Calculated properties

FeScGeSe5 (space group P21/m)
functional: r2SCAN+rVV10
energy of formation: -0.79 eV/atom

Ti2GeWN6 (space group P21/m)
functional: r²SCAN
net moment: 0.00 μB/atom

AgAlF5 (space group C2/c)
functional: r²SCAN
remark: the magnetic order is undecided
largest atomic moment: 0.62 μB
magnetisation: 0.13 T
lead of parallel spins over the best other order: -7 meV per magnetic atom

TcRuCa2O6 (space group No. 14)
functional: r²SCAN
remark: not an altermagnet
spin polarisation of a current along its best direction: 0.00 %
largest altermagnetic splitting: 0.00 eV
mean altermagnetic splitting: 0.000 eV

FeAlVO5 (space group C2/c)
functional: r2SCAN+U
density: 3.82 g/cm³
energy above competing phases: 141 meV/atom

LuMgTiH7 (space group R-3m)
functional: r2SCAN+rVV10
energy of formation: -0.48 eV/atom

1T-ZrS2 (space group No. 164)
functional: HSE06
theoretical band gap: 1.67 eV
measured: band gap 1.68 eV (1T octahedral layered)

Al5O3F9 (space group No. 167)
functional: r²SCAN
theoretical band gap: 7.58 eV

Mn2Al (space group I4/mmm)
functional: r²SCAN
bulk modulus: 87 GPa

InZn2AgS4 (space group No. 121)
functional: r²SCAN
bulk modulus: 69 GPa

PbHgCs2 (space group No. 122)
functional: r²SCAN
density: 5.77 g/cm³
energy above competing phases: 54 meV/atom
cohesive energy: 1.44 eV/atom
states at Fermi level: 0.48 per eV per atom

Rh2BaSiS6 (space group No. 1)
functional: r²SCAN
density: 4.34 g/cm³
energy above competing phases: 54 meV/atom
cohesive energy: 4.57 eV/atom

Mn2MgSr2P2O2 (space group No. 139)
functional: r2SCANh
band gap by r2SCANh: 1.69 eV
excess of the least direct gap over the band gap by r2SCANh: 0.02 eV

δ-WO3
functional: HSE06
theoretical least direct gap: 2.99 eV
theoretical band gap with spin-orbit coupling: 2.96 eV
measured: band gap 2.6 eV (δ (triclinic), before transition to ε phase near -40 C), band gap 2.75 eV (triclinic delta)

Pd2CaBaO5 (space group No. 4)
functional: r²SCAN
energy of formation: -1.73 eV/atom

Pd6FeTm (space group No. 123)
functional: r²SCAN
remark: 4f moments left out
largest atomic moment: 3.62 μB
size of the spin polarisation at Fermi level: 34 %
lead of parallel spins over the best other order: 64 meV per magnetic atom

V2Al2BO8 (space group No. 4)
functional: HSE06
volume: 8.9 Å³/atom

GaCO3F (space group No. 14)
functional: r2SCAN+rVV10
energy of formation: -1.94 eV/atom

In5ScS4 (space group No. 6)
functional: r2SCAN+rVV10
energy of formation: -0.87 eV/atom

ZrHfFeS5 (space group No. 12)
functional: r2SCAN+rVV10
energy of formation: -1.45 eV/atom

LaBiZnO4 (space group C2/c)
functional: r2SCAN+rVV10
net moment: 0.00 μB/atom

Al2Au5SrAs (space group No. 31)
functional: r²SCAN
volume: 19.8 Å³/atom

Nb3Sb (space group Pm-3n)
functional: r²SCAN
density: 9.03 g/cm³
energy above competing phases: -140 meV/atom
cohesive energy: 5.82 eV/atom
states at Fermi level: 0.33 per eV per atom
measured: density 9.126 g/cm³ (β-W)

NaCdInSb2 (space group P2/m), (11-2) surface
functional: r2SCAN+rVV10
surface energy: 0.42 J/m2

Os2Fe2Hg3BaO12 (space group No. 201)
functional: r2SCAN+rVV10
volume: 11.8 Å³/atom

CaFe10O16 (space group C2221)
functional: r2SCAN linear response, Monte Carlo
Curie temperature by linear response: 937 K

Sr2Y2Se5 (space group C2/m), no spin
functional: r²SCAN
volume: 30.0 Å³/atom

GeSiS4 (space group No. 82), (110) surface plane
functional: r²SCAN
surface energy: 0.54 J/m2

WO7N2 (space group No. 44)
functional: r2SCAN+rVV10
net moment: 0.00 μB/atom

TiAlS3 (space group No. 12)
functional: r2SCAN+rVV10
energy of formation: -1.43 eV/atom

PtPd2Ni2 (space group No. 139)
functional: r²SCAN
net moment: 0.59 μB/atom

Ga2BiO5 (space group No. 26)
functional: r2SCAN+rVV10
net moment: 0.00 μB/atom